tetragonal indium sulfide (InS) in I4/mcm by MACE-MPA-0 (machine-learned potential) => atomic volume 27.0 Å³/atom; vs observed: InS (Pnnm): volume = 23.29 Å³/atom (diffraction)
tetragonal potassium lanthanum zirconium selenide (KLaZr2Se6) in P4/mmm by PET-OMat-S (machine-learned potential) => softest optical mode frequency at q = 0 (negative if unstable) -77.37 cm^-1
iron tantalum selenide (FeTaSe4), isolated sheet, +3.6% uniaxial strain along the shortest lattice vector, other dimensions fixed by PET-MAD-S 1.6 (machine-learned potential) (remark: without LO-TO splitting) => highest optical phonon frequency at Γ 307 cm^-1
Ni2PCl in P4mm by r2SCAN meta-GGA => calculated Eg 0.00 eV
zinc-blende ZnSe in F-43m by DFT (PBE) => atomic volume 23.8 Å³/atom; vs observed: volume = 22.55 Å³/atom (diffraction)
hexagonal tungsten nitride (WN2) in P6_3/mmc by DFT (PBE) => a 2.935 angstrom, cell length c 7.795 angstrom, crystallographic density Dx 12.10 g/cm^3, mean NN distance 1.639 angstrom, distance from tungsten to the closest atom in its first coordination shell 2.103 angstrom, maximum first-shell W–neighbour separation r_max 2.103 angstrom; vs observed: WN2 (hexagonal): density = 7700 kg/m³
Ba2ZrTiO6 in P4mm, on the lattice of Pb2ZrTiO6 by DFT (PBE) (remark: without LO-TO splitting) => highest optical phonon frequency at Γ 739 cm^-1
CuSn in P4/mmm by PBEsol+D3(BJ) => electronic density of states near the Fermi level (within about 0.2 eV) 0.363 states/eV per atom
rhombohedral Sn2Ge3Se3Te2 in R3m, +1.2% strain applied along the [010] axis by HSE06 hybrid DFT (remark: doubtful: the step to a band edge, which was taken from another method's bands, may not hold here) => calculated minimum vertical band gap 0.247 eV
cubic MoAg intermetallic in Pm-3m by DFT (PBE) => electronic density of states near the Fermi level (within about 0.2 eV) 1.404 states/eV per atom, total-energy difference E − E_Cmmm 445.3 meV atom⁻¹
monoclinic Sr3Zr3Co2Ni2 intermetallic in Cm by PET-OMat-S (machine-learned potential) => formation energy per atom 0.09 eV/atom
trigonal indium gallium aluminum phosphide (In2Ga3AlP6) in P3m1 by GFN1-xTB (tight binding) => softest optical mode frequency at q = 0 (negative if unstable) 35.04 cm^-1
trigonal CaZn2AsBi in P3m1 by PET-OMAD-S (machine-learned potential) => atomic volume 23.4 Å³/atom
orthorhombic niobium ruthenium oxide (NbRu3O8) in Cmmm by DFT (PBEsol) => formation energy per atom -1.50 eV/atom
monoclinic Ga6AlSb2As5 in Cm by GFN1-xTB (tight binding) => bulk elastic modulus 57 GPa
WMo3SSe7, isolated sheet, under an in-plane biaxial strain of +2% by HSE06@PBE => calculated Eg 1.77 eV